Simulation summary

At the r2SCAN+rVV10 level, BaSc2Bi2S(001) [P4/mmm] (terminated by half a layer of Ba over Bi) shows an outer atoms move out from slab middle (Ba) of -0.57 Å.
At the HSE06 level, NaMnCl4 [C2/c] shows a computed layer band gap of 2.76 eV.
At the r2SCAN+rVV10 with HSE06 band edges level, substitutional Mg on the Cu site (Mg_Cu) in chalcopyrite CuAlTe2 shows a transition level above valence band (+1/-1) of 1.85 eV and a transition level below conduction band (+1/-1) of 0.41 eV.
At the r2SCAN level, AuCrS2 [R-3m] shows a volume of 19 Å³ per atom. Measurements on AuCrS2 (R3m) find a volume of 18.78 Å³/atom (diffraction).